Computed values

We ran DFT (r2SCAN) on an I-for-Te substitution in CdHg3Se3Te (R3m) (1 in 4) and found that its unit-cell parameter a is 8.873 Å, its c lattice constant is 11.01 Å, its average of the 4 shortest interatomic distances from the doping site is 3.090 Å and its relative change in volume per atom is 1.348 %. We ran DFT (r2SCAN) on Hf substituting for Ca (site 1 of 3) in Ca5Y3S8 (R-3m) (1 in 10) and found that its unit-cell parameter a is 7.841 Å, its c lattice constant is 19.50 Å, its average of the 6 shortest interatomic distances from the doping site is 2.670 Å and its relative change in volume per atom is -2.055 %. When an As-for-Ti substitution in 1T-titanium diselenide (1 in 9) is calculated with r²SCAN+rVV10, the unit-cell parameter a is 3.581 Å, the c lattice constant is 5.981 Å, the average of the 6 shortest interatomic distances from the doping site is 2.606 Å and the relative change in volume per atom is 0.459 %. When a Cl-for-Se substitution (site 2 of 3) in Cd2Zn4S3Se3 (Pm) (1 in 6) is calculated with DFT (r2SCAN), the unit-cell parameter a is 7.039 Å, the unit cell dimension b is 3.912 Å, the c lattice constant is 10.01 Å, the average of the 4 shortest interatomic distances from the doping site is 2.639 Å and the relative change in volume per atom is 0.021 %. When Sb substituting for Mg (4-fold site) in Mg2TiO4 (P4122) (1 in 8) is calculated with hybrid DFT (HSE06), the unit-cell parameter a is 6.033 Å, the c lattice constant is 8.525 Å, the average of the 4 shortest interatomic distances from the doping site is 2.107 Å and the relative change in volume per atom is 3.726 %. We ran DFT (r2SCAN) on a Mn-for-Ti substitution (site 1 of 4) in intermetallic Ti5Mo3 (Pmm2) (1 in 20) and found that its unit-cell parameter a is 3.163 Å, its unit cell dimension b is 6.325 Å, its c lattice constant is 6.412 Å, its average of the 14 shortest interatomic distances from the doping site is 2.905 Å and its relative change in volume per atom is -1.916 %. When a Ca-for-Nb substitution in cubic triniobium tin (1 in 24) is calculated with DFT (r2SCAN), the unit-cell parameter a is 5.334 Å, the average of the 14 shortest interatomic distances from the doping site is 3.185 Å and the relative change in volume per atom is 1.668 %. When a Li-for-Zn substitution in B2 YbZn (1 in 16) is calculated with DFT (r2SCAN), the unit-cell parameter a is 3.555 Å, the average of the 8 shortest interatomic distances from the doping site is 3.145 Å and the relative change in volume per atom is 0.912 %. We ran DFT (r2SCAN) on a Te-for-Br substitution (site 3 of 5) in Li4CuBr5 (lithium copper bromide) (R3m) (1 in 15) and found that its unit-cell parameter a is 4.104 Å, its c lattice constant is 50.91 Å, its average of the 4 shortest interatomic distances from the doping site is 2.538 Å and its relative change in volume per atom is 1.619 %. We ran DFT (r2SCAN) on Hg2SiTe4 (I-4) and found that its unit-cell parameter a is 6.138 Å and its c lattice constant is 12.27 Å. Measurements on it find a = 6.047, c = 12.012 Å (293 K, powder X-ray diffraction). We ran DFT (r2SCAN) on a Bi-for-Mo substitution (11-fold site) in intermetallic MoAl4 (Cm) (1 in 6) and found that its unit-cell parameter a is 5.330 Å, its unit cell dimension b is 17.99 Å, its c lattice constant is 5.256 Å, its average of the 11 shortest interatomic distances from the doping site is 3.001 Å and its relative change in volume per atom is 4.465 %. When a Na-for-Ta substitution in alpha-tantalum hemicarbide (P-3m1) (1 in 18) is calculated with DFT (r2SCAN), the unit-cell parameter a is 3.118 Å, the c lattice constant is 4.953 Å, the average of the 3 shortest interatomic distances from the doping site is 2.350 Å and the relative change in volume per atom is 0.767 %.